Calculated properties

At the DFT-r2SCAN level, Heusler Fe$_{2}$VAl shows a volume of 11.3 Å³/atom.
According to DFT-r2SCAN, MgTiN$_{2}$ in #141 has a volume of 9.7 Å³/atom.
At the DFT-r2SCAN level, Ba$_{2}$Au$_{17}$ in #166 shows a volume of 20.4 Å³/atom.
At the r2SCAN+rVV10 level, MgInF$_{5}$ in #15 shows a volume of 12.9 Å³/atom.
According to DFT-r2SCAN, RbKSiO$_{3}$ in #12 has a volume of 17.1 Å³/atom.
According to DFT-PBEsol, FeB$_{2}$ in #62 has a volume of 7.0 Å³/atom. As measured, FeB2 (P6/mmm) has a volume of 8.12 Å³/atom (diffraction).
According to DFT-r2SCAN, 2H-AgAlO$_{2}$ has a volume of 11.0 Å³/atom. Measurements on it find a volume of 11.09 Å³/atom (diffraction).
At the DFT-r2SCAN level, Ga$_{2}$GeSe in #122 shows a volume of 23.7 Å³/atom.
According to DFT-r2SCAN, Fe2SmH6 in R3m, No. 160 (no spin) has a volume of 7.3 Å³/atom.
At the DFT-r2SCAN level, RhZn$_{3}$ in #139 shows a volume of 13.5 Å³/atom.
According to r2SCAN+rVV10, CuIn3P2Te2 in P-4m2 has a volume of 27.6 Å³/atom.
According to DFT-r2SCAN, LaTh$_{2}$Si$_{6}$ in #141 has a volume of 20.9 Å³/atom.